Simulation summary

Crystal; Symmetry; Method; Calculated band-gap energy [eV]; expt.
MoSSe; P-6m2; HSE06@PBE; 1.20; MoSSe (P3m1): optical gap 1.68 eV (film, 1 layer, photoluminescence)